We ran r2SCAN on cubic CoRb4H6 (space group Im-3m) and found that its E_f is -0.2 eV per atom. We ran r2SCAN+rVV10 on CsZnAuSe2 (space group Cmme) and found that its E_f is -0.9 eV per atom. When Sr2Fe2O5 (space group Pmmm) is calculated with r2SCAN, the E_f is -2.3 eV per atom. Measurements on Sr2Fe2O5 (Ima2) find a formation enthalpy of -509.6 kcal/mol (298 K). We ran r2SCAN on tetragonal VCoO4 (space group P4/nmm) and found that its E_f is -1.8 eV per atom. When orthorhombic V2MgTe2Se (space group Ama2) is calculated with r2SCAN+rVV10, the E_f is -0.9 eV per atom. When monoclinic Gd4N3Br3 (space group C2/m) is calculated with r2SCAN+rVV10, the E_f is -1.9 eV per atom. When Si5O7Cl6 (space group C2) (no spin) is calculated with r2SCAN, the E_f is -2.3 eV per atom. We ran rev-vdW-DF2 on H3Cl3O2 (space group Cm) and found that its E_f is -0.6 eV per atom. When rhombohedral HgNa4As2 (space group R-3m) is calculated with r2SCAN+rVV10, the E_f is -0.5 eV per atom. We ran r2SCAN+U on tetragonal KFeF3 (potassium trifluoroferrate(II)) (space group I4/mcm) and found that its E_f is -2.8 eV per atom. When orthorhombic CdCa2Sb2 (space group Cmc2_1) is calculated with HSE06, the E_f is -0.9 eV per atom. When Fe5V3O12 (space group C2) is calculated with r2SCAN+U, the E_f is -2.0 eV per atom. We ran r2SCAN+rVV10 on monoclinic MoNbRbO4 (space group Pm) (ISPIN = 1) and found that its E_f is -2.4 eV per atom. When B2 PdZr is calculated with r2SCAN, the E_f is -0.6 eV per atom. Experiment gives PdZr (Cm) a formation enthalpy of -122.6 kJ/mol (high-temperature mixing calorimetry at 1400 K). We ran PBEsol on cubic Ir6Zr2B (space group Fm-3m) and found that its E_f is -0.8 eV per atom. We ran r2SCAN+rVV10 on rhombohedral IrSCl (space group R3m) and found that its E_f is -0.6 eV per atom. When monoclinic Zn2BaLi2O4 (space group C2/m) is calculated with r2SCAN, the E_f is -2.0 eV per atom. When Cs10Cu9Br6Cl14 (space group P-1) is calculated with r2SCAN, the E_f is -1.4 eV per atom. When orthorhombic BaBiO3 (barium bismuth oxide) (space group Imma) is calculated with r2SCAN, the E_f is -2.0 eV per atom. When tetragonal GaLiSiO4 (space group I-4) is calculated with PBE, the E_f is -2.3 eV per atom. When rhombohedral Zn17Pr2 (space group R-3m) is calculated with PBE, the E_f is -0.3 eV per atom. We ran r2SCAN+rVV10 on tetragonal Mg2BaP2 (space group I4/mmm) and found that its E_f is -1.1 eV per atom. When tetragonal Be2Ni2Mn (space group P4/mmm) is calculated with r2SCAN, the E_f is -0.3 eV per atom. We ran r2SCAN on rhombohedral ErNaO2 (space group R-3m) and found that its E_f is -3.1 eV per atom. When monoclinic Co2Na3O5 (space group C2/m) is calculated with r2SCAN+U, the E_f is -1.4 eV per atom. When double perovskite NbCrSr2O6 is calculated with PBE, the E_f is -2.7 eV per atom. When vacancy-ordered double perovskite dipotassium hexabromoplatinate is calculated with r2SCAN+rVV10, the E_f is -1.1 eV per atom. In experiments on it, the formation enthalpy is -1040 kJ/mol (single crystal, 298 K). We ran r2SCAN on cubic BiPdRhLu (space group F-43m) and found that its E_f is -0.6 eV per atom. When AsF3 (space group R3c) is calculated with r2SCAN+D4, the E_f is -2.3 eV per atom. We ran r2SCAN on orthorhombic BiMg2O6P (space group Cmcm) and found that its E_f is -2.5 eV per atom. We ran r2SCAN+rVV10 on monoclinic InScLi2Br6 (space group P2_1) and found that its E_f is -1.6 eV per atom. We ran PBE on hexagonal Mn5Si3 (space group P6_3/mcm) and found that its E_f is -0.3 eV per atom. Experiment gives it a formation enthalpy of -48 kcal/mol (D88, 298 K).